First-principles data

MgGeO2 (P4/nmm) was studied in rVV10, where its mh* (harmonic average over directions) equals 1.156 m₀.
ZrSi3C2Ge2 (Pm) was studied in SevenNet-l3i5 (machine-learned potential), where its mean atomic volume equals 16.5 Å³ per atom.
Within SevenNet-l3i5 (machine-learned potential), a sheet of GeBiSbTe4 (-1.5% uniaxial strain along a shortest lattice vector) is found to have a strain-induced change in total energy of 0.855 meV atom⁻¹ and a uniaxial stress as force per unit width (positive for tension) of -0.799 N/m.
Sn4S3Se5 (Cm) was studied in PBE+D3(BJ), where its mean atomic volume equals 24.7 Å³ per atom.
wolframite-type WNiO4 (no spin) was studied in DFT (LDA) (remark: doubtful: it includes the strain energy of another functional's geometry), where its energy with respect to the ferromagnetically initialized state equals 207.0 meV per Ni atom.
Within DFT-PBEsol, NiRuSi4 (R-3m) is found to have a mean atomic volume of 13.9 Å³ per atom.
ZnPbTe2 (R-3m) (at 1 GPa) was studied in DFT (LDA), where its mean atomic volume equals 27.0 Å³ per atom.
Within PBE+U, Ba2SrV6O15 (C2) is found to have a max. atomic spin moment ms of 1.000 μB.
SnSSe (Cc) (-0.8% uniaxial strain along [010]) was studied in MACE-MPA-0 (machine-learned potential), where its strain-induced change in total energy equals 0.064 meV atom⁻¹ and its uniaxial stress (tension positive) equals -0.084 GPa.
NiCo2Si6 (I4/mmm) (+2% uniaxial strain along [110], other dimensions held) was studied in DFT-PBE, where its average nearest-neighbor distance ⟨dNN⟩ equals 2.329 Å, its shortest Si–X distance (X in the first shell) equals 2.316 Å and its maximum distance from Si to its first-shell neighbors equals 2.361 Å.
Within MACE-MPA-0 (machine-learned potential), Mo2HfC2Si (P3m1) is found to have a single-crystal elastic constant C44 of 85.29 GPa.
ZrHfN2 (P-6m2) (on the lattice of HfTiN2) was studied in vdW-DF-cx, where its mean density of states in a window of roughly ±0.2 eV centred on EF equals 0.241 states/eV per atom and its average electron speed at the Fermi level equals 6.754 10⁵ m/s.
Within PET-OMat-S (machine-learned potential), SiSn (Pm-3m) is found to have a formation energy from the elements of 0.49 eV/atom.
ZrHf4Ta3Si8 (Pmm2) was studied in DFT-PBE, where its mass density equals 9.577 g/cm^3, its average nearest-neighbor distance ⟨dNN⟩ equals 2.668 Å, its cell length a equals 3.763 Å, its unit-cell edge length b equals 7.597 Å, its lattice constant c equals 9.537 Å and its Zr-site bond length averaged over the 10 nearest neighbours equals 2.930 Å.
K (Fm-3m) was studied in DFT (LDA), where its mean atomic volume equals 64.1 Å³ per atom. Measurements on K (Im-3m) find a volume of 71.77 Å³/atom (66 K, diffraction).
tetragonal perovskite TiPbO3 was studied in PBE0, where its theoretical smallest direct gap equals 4.591 eV.
Within DFT-r2SCAN, Ga2ScYO6 (P-3m1) (+3% biaxial strain in the (10-10) plane, other dimensions held) is found to have a conduction-band effective mass of 0.35 m₀.
Within DFT (LDA), ZrSiC2 (P3m1) (-2% biaxial strain in the (0001) plane) is found to have a mean atomic volume of 12.5 Å³ per atom.
V2Cs4S5 (Cm) was studied in PET-OMat-S (machine-learned potential), where its mean atomic volume equals 43.6 Å³ per atom.
MnSb (F-43m) was studied in SevenNet-l3i5 (machine-learned potential), where its formation energy from the elements equals 0.39 eV/atom. As measured, MnSb (hexagonal, P63/mmc) has a formation enthalpy of -27.2 kJ/mol (298 K).
Within DFT-PBE, CoFeB2 (I-4m2) (-0.75% biaxial strain in the (001) plane) is found to have an out-of-plane strain normal to (001) of 0.510 %.
Within GW (G0W0 from PBE), Ca2Rb2AsSb (P4mm) is found to have a theoretical energy band gap of 2.27 eV.
A sheet of TiTe2 was studied in DFT (LDA), where its work function φ equals 5.02 eV.
Within PET-OMat-S (machine-learned potential), AlNiAgPt (Pmmm) (remark: without LO-TO splitting) is found to have a maximum zone-center phonon frequency (no LO-TO splitting) of 254 1/cm.
Within HSE06@PBE, a sheet of GeS (-2% biaxial strain in its plane) is found to have a theoretical energy band gap of 1.99 eV.
Hg3SeTe2 (C222) was studied in DFT-r2SCAN, where its formation energy from the elements equals -0.13 eV/atom.
Al3GaO6 (R-3) (R-3 order with 50% unlike pairs) was studied in SevenNet-0+D3(BJ) (machine-learned potential), where its mean atomic volume equals 8.9 Å³ per atom.
Within DFT-r2SCAN, AlScN2 (P4/mmm) is found to have a cell length a of 3.045 Å, a lattice constant c of 4.319 Å, a mass density of 4.146 g/cm^3, an average nearest-neighbor distance ⟨dNN⟩ of 2.153 Å, a shortest Sc–X distance (X in the first shell) of 2.153 Å and a maximum distance from Sc to its first-shell neighbors of 2.159 Å.
Within Stillinger-Weber (force field), ZnCdSSe (P3m1) (at 2 GPa) (remark: without LO-TO splitting) is found to have a maximum zone-center phonon frequency (no LO-TO splitting) of 436 1/cm.
Within MACE-MPA-0 (machine-learned potential), InCuNi2Sb (P3m1) is found to have a mean atomic volume of 16.2 Å³ per atom.
AgCuPdSn (F-43m) was studied in WC, where its mean density of states in a window of roughly ±0.2 eV centred on EF equals 0.321 states/eV per atom and its average electron speed at the Fermi level equals 10.34 10⁵ m/s.
Al5CoTaTi (P4/mmm) was studied in DFT-PBE, where its cell length a equals 3.800 Å, its lattice constant c equals 8.424 Å, its mass density equals 5.769 g/cm^3 and its average nearest-neighbor distance ⟨dNN⟩ equals 2.687 Å.